Calculated properties

We ran HSE06 on CsSbN2 (Fd-3m) (under 4 GPa) and found that its V/N is 21.0 Å³/atom.
When WCr2PtC (tungsten chromium platinum carbide) (P4/mmm) ((001) plane strained biaxially by +1%) is calculated with r2SCAN+rVV10, the theoretical VBM–CBM gap is 0.00 eV.
When intermetallic VFe3 (Pm-3n) is calculated with PBEsol (remark: doubtful), the bulk modulus is 207 GPa.
When LaYO3 (Imma) is calculated with LDA (remark: doubtful: it includes the strain energy of another functional's geometry), the formation energy from the elements is -3.79 eV per atom.
We ran PBEsol+D3(BJ) on Mg (Im-3m) and found that its V/N is 21.2 Å³/atom. When Mg (P63/mmc) is measured, the volume is 23.24 Å³/atom (diffraction).
We ran EAM (force field) on intermetallic Fe3Ni5 (P4/mmm) (remark: without LO-TO splitting) and found that its ω_max(Γ) is 308 cm⁻¹.
When PoBiBr (P3m1) (under uniaxial strain of +3% in the [11-20] direction) is calculated with HSE06+D3, the lattice parameter a is 4.354 angstrom, the length of lattice vector c is 6.518 angstrom, the mass density is 7.588 g/cm³, the average nearest-neighbour interatomic distance is 3.096 angstrom, the minimum first-shell distance around Bi is 3.077 angstrom and the d_max from Bi to its first coordination shell is 3.140 angstrom.
When intermetallic Pd4AgGa (Cmmm) is calculated with GAM, the DOS near E_F (about ±0.2 eV) is 0.363 states/eV per atom.